Simulation summary

## Ruddlesden-Popper Sr2SnO4 (I4/mmm), at 6 GPa
PBEsol results
CBM effective mass: 0.36 m0

## SrO2 (I4/mmm)
PET-OMAD-S (machine-learned potential) results
mean atomic volume: 13.6 Å³ per atom
expt.: volume = 13.76 Å³/atom (diffraction)